PET-OMAD-S (machine-learned potential) gives xenotime yttrium phosphate (space group #141) a mean atomic volume of 11.9 Å³ per atom. In the lab, it shows a volume of 11.94 Å³/atom (diffraction).
r2SCAN gives IrNiSi2 (space group #25) a formation energy from the elements of -0.48 eV atom⁻¹.
r2SCAN+rVV10 gives cubic perovskite barium zirconate a calculated minimum direct band gap of 3.931 eV. When BaZrO3 (Pm-3m) is measured, the smallest direct gap is 5.3 eV (cubic perovskite, Gamma-Gamma).
PBE predicts that CoFe (space group #65) (ε_[100] = +4.5%, uniaxial) has a near-Fermi-level density of states (DOS, window half-width ≈ 0.2 eV) of 0.909 states/eV per atom, a ⟨vF⟩ of 3.644 10⁵ m/s, a spin polarization P close to the Fermi level of -64.43 % and a largest local spin magnetic moment μ_spin of 2.590 μB. As measured, unstrained Fe0.5Co0.5 (alloy) has an ordered moment of 2.9 μB (for Fe, neutron diffraction).
r2SCAN predicts that MgY2Te4 (space group #187) has a hole effective mass (harmonic mean over directions) of 0.743 m_e.
MACE-MPA-0 (machine-learned potential) gives YAlSe3 (space group #155) (-1% biaxial strain parallel to (0001)) an energy relative to the unstrained structure of 1.606 meV per atom and an average in-plane stress (tensile positive) of -1.050 GPa.
SCAN gives TaW5 (space group Cmmm) a near-Fermi-level density of states (DOS, window half-width ≈ 0.2 eV) of 0.369 states/eV per atom.
PBEsol gives ordered Hf0.5Zr0.5ReSi (space group #38) a near-Fermi-level density of states (DOS, window half-width ≈ 0.4 eV) of 0.261 states/eV per atom.
PBEsol gives ordered In1.5Al0.5O3 (space group #146) a lowest optical phonon frequency at Γ (imaginary shown as negative) of 132.3 1/cm.
PBEsol gives an isolated sheet of ordered ZrS1.5Se0.5 an ionization potential of 6.02 eV.
r2SCAN gives Nb3W3C2N4 (space group #8) (+2.25% biaxial strain parallel to (001)) a mean atomic volume of 10.8 Å³ per atom.
PBE gives BaTi2SnO6 (space group Fm-3m) an average electron effective mass of 0.62 m_e.
PBEsol predicts that MgCdZnO3 (space group P3m1) (+2% biaxial strain in the (11-20) plane) has a lattice strain Δd/d0 of the (11-20) planes of -1.651 %.
PBE predicts that Pd5Ga3 (space group #55) has a formation energy from the elements of -0.62 eV atom⁻¹.
SevenNet-0+D3(BJ) (machine-learned potential) gives In2Ga5N7 (space group #119) (-0.8% biaxial strain parallel to (001)) a mean atomic volume of 12.5 Å³ per atom.
PBEsol predicts that B2 AlNi has a near-Fermi-level density of states (DOS, window half-width ≈ 0.2 eV) of 0.414 states/eV per atom and a ⟨vF⟩ of 7.351 10⁵ m/s.
r2SCAN gives Ca2SrP2O8 (space group #166) (ε_[0001] = +2.4%, uniaxial) a mean transverse strain ε_trans of -0.592 %.
GW (G₀W₀@PBE) gives antifluorite lithium telluride (ε = -4.5% along [001], all other strain components zero) a calculated Eg of 3.49 eV.
PET-OMat-S (machine-learned potential) gives fluorite-type platinum dialuminide a mean atomic volume of 17.6 Å³ per atom. As measured, it has a volume of 17.20 Å³/atom (diffraction).
LAK gives La2RuAlO6 (space group P4/mmm) a near-Fermi-level density of states (DOS, window half-width ≈ 0.2 eV) of 0.250 states/eV per atom.
r2SCAN predicts that Ge (space group Ia-3) (remark: doubtful: it includes the strain energy of another functional's geometry) has an E − E(Cmcm) of 60.97 meV per atom.
SCAN predicts that SiAl2 (space group #164) has a near-Fermi-level density of states (DOS, window half-width ≈ 0.2 eV) of 0.382 states/eV per atom and a ⟨vF⟩ of 13.72 10⁵ m/s.
SevenNet-0 (machine-learned potential) predicts that CrFeO3 (space group #161) ((0001) biaxial strain, ε∥ = +2%, ε⊥ = 0) has an energy relative to the unstrained structure of 9.348 meV per atom and an average in-plane stress (tensile positive) of 7.096 GPa.
PET-OMat-S (machine-learned potential) predicts that Hf2SiMoN4 (space group #99) has a mean atomic volume of 10.9 Å³ per atom.
PBE gives FeCrGe (space group #194) (remark: doubtful: it includes the strain energy of another functional's geometry) a formation energy from the elements of 0.09 eV atom⁻¹.
r2SCAN gives BiAuNiSn (space group #156) a calculated Eg of 0.00 eV.
PBE+D3(BJ) predicts that HfZrSnS6 (space group #156) (lattice fixed to that of HfZrSnSe6) has a calculated minimum direct band gap of 1.600 eV.
PW91 predicts that MgPdF4 (space group Cmmm) (+2% biaxial strain in the (010) plane, other dimensions held) has a near-Fermi-level density of states (DOS, window half-width ≈ 0.2 eV) of 0.842 states/eV per atom, an energy relative to the unstrained structure of 7.754 meV per atom and an average in-plane stress (tensile positive) of 4.287 GPa.
r2SCAN+D4 gives B2 ErZn (space group #221) (ε_[110] = -2%, uniaxial) a near-Fermi-level density of states (DOS, window half-width ≈ 0.2 eV) of 1.239 states/eV per atom, a ⟨vF⟩ of 2.446 10⁵ m/s, a spin polarization P close to the Fermi level of -44.25 %, a largest local spin magnetic moment μ_spin of 2.780 μB and a uniaxial stress (tension positive) of -2.168 GPa.
PBEsol predicts that Ni3Sn2Bi2 (space group #8) (-2% biaxial strain parallel to (010)) has an a-axis lattice constant of 12.18 angstrom, a lattice parameter b of 4.189 angstrom, a c of 5.268 angstrom, a ρ_calc of 10.63 g cm⁻³, an average nearest-neighbour interatomic distance of 2.605 angstrom and a distance from bismuth to the closest atom in its first coordination shell of 2.598 angstrom.
PBEsol predicts that Ta3W3N4 (space group P4mm) (+1.5% uniaxial strain along [001]) has a calculated Eg of 0.00 eV.
PBEsol predicts that LiInO2 (space group I41/amd) (-1.2% biaxial strain in the (001) plane) has an energy relative to the unstrained structure of 2.305 meV per atom and an average in-plane stress (tensile positive) of -2.754 GPa.